Calculated properties

Compound  Space group  Case  Theory  Remark  ΔE_f [eV/atom]  measured
WMo₂S₃Se₃  Cm  two-dimensional structure, 1 layer thick  rev-vdW-DF2  doubtful: it includes the strain energy of another functional's geometry  -0.7  -
La₂CeIr₉  R3m  -  DFT-LDA  -  -0.5  -
AlIn3PAs3  Pm  -  PET-OMAD-S (machine-learned potential)  -  -0.3  -
In₆S₇  P2₁/m  -  optB88-vdW  doubtful: it includes the strain energy of another functional's geometry  -0.7  -
PbGeSe₂  P2₁/m  -  rVV10  -  -0.4  -
Mo₃S₄Se₂  Cm  -  PBE+D3(BJ)  -  -0.9  -
HfZr₂N₃  C2/m  -  r²SCAN  doubtful: it includes the strain energy of another functional's geometry  -1.9  -
Ca₂InN  Cmcm  -  r²SCAN  -  -0.8  -
Sc2O3  P-3m1  -  r²SCAN  -  -3.7  Sc2O3 (Ia-3): formation enthalpy = -1908 kJ/mol (298 K, Kubaschewski thermochemical tables)
alpha-quartz GeO₂  -  -  revPBE  doubtful: it includes the strain energy of another functional's geometry  -1.4  formation enthalpy = -551 kJ/mol (hexagonal, 298 K)
Ti₄C₂TeSe₃  Amm2  -  r²SCAN+rVV10  doubtful: it includes the strain energy of another functional's geometry  -0.8  -
RbBSe3  P21/c  -  revPBE+D3(BJ)  doubtful: it includes the strain energy of another functional's geometry  -0.5  -